Computed values

crystal; symmetry; functional; result; expt.
Cs2AgSnBr5; Cmc21; r2SCAN+rVV10; "calculated smallest direct gap 2.55 eV; calculated band gap with SOC 2.48 eV"; -
SrAg(CO3)2; C2/c; DFT-HSE06; calculated smallest direct gap 1.49 eV; -
LaMoO4F (lanthanum fluoride molybdate); C2/m; DFT-r2SCAN; calculated smallest direct gap 4.32 eV; -
SrPtP2O7; Imma; DFT-HSE06; "calculated smallest direct gap 2.26 eV; calculated band gap with SOC 2.28 eV; calculated min. direct gap (incl. SOC) 2.28 eV"; -
SbSI (antimony sulfoiodide); Pnma; DFT-HSE06; "calculated smallest direct gap 2.27 eV; calculated band gap with SOC 1.85 eV; calculated min. direct gap (incl. SOC) 2.04 eV"; smallest direct gap 1.88 eV (paraelectric, along c, 298 K, E parallel to c, absorption edge), optical gap 1.95 eV (paraelectric, 300 K, optical absorption edge)
Ba3MnO5; I4/mcm; DFT-HSE06; calculated smallest direct gap 2.79 eV; -
KLiSbBr6; P312; DFT-HSE06; "calculated smallest direct gap 0.81 eV; calculated band gap with SOC 0.64 eV"; -
CaSiN2 (calcium silicon nitride); Cmce; DFT-r2SCAN; calculated smallest direct gap 2.71 eV; CaSiN2 (Pbca): optical gap 4.5 eV (at an unstated temperature, by diffuse reflectance)